Simulation summary

## NP-SnPtLa, element: Sn
PBEsol, harmonic results
minimum PBEsol ω_opt at Γ (< 0 if imaginary): 57 cm^-1
PBEsol wavenumber of the highest mode at q = 0 with no LO-TO correction: 177 cm^-1
lowest cell-doubling zone-boundary phonon frequency from PBEsol (imaginary frequencies given as negative): 37 cm^-1
PBEsol frequency of the most unstable phonon mode (negative, or 0 if no mode is unstable): 0 cm^-1
ω_max (PBEsol phonons): 178 cm^-1
average phonon frequency (PBEsol): 103 cm^-1

## Ti2RuC [P4/mmm]
DFT-r2SCAN results
mass per unit volume: 6.74 g/cm3
atomisation energy per atom: 6.52 eV/atom
density of states at the Fermi level: 0.459 per eV per atom

## rhombohedral Ga2NbS2 (gallium niobium sulfide) [R3m]
DFT (LDA) results
formation energy from the elements: -0.71 eV/atom

## monoclinic magnesium tungstate (MgWO4) [C2]
DFT-r2SCAN results
volume: 12.7 Å3/atom
experimental value: MgWO4 (P2/c): volume 10.98 Å³/atom (diffraction)

## orthorhombic intermetallic LiY2Sn6 [Cmmm]
DFT-r2SCAN results
magnetization M: 0.00 Bohr magnetons per atom

## tetragonal intermetallic Zr2Ag2Al [I4/mmm]
DFT-r2SCAN results
mass per unit volume: 7.37 g/cm3
energy relative to competing phases: 163 meV per atom
atomisation energy per atom: 4.25 eV/atom
density of states at the Fermi level: 0.30 per eV per atom

## rhombohedral NaAcTe2 (sodium actinium telluride) [R-3m]
DFT-HSE06 results
formation energy from the elements: -1.62 eV/atom

## germanium disulfide-II
DD-r2SCANH with spin-orbit coupling results
offset of the lowest direct gap above the band gap computed with DD-r²SCANH: 0.33 eV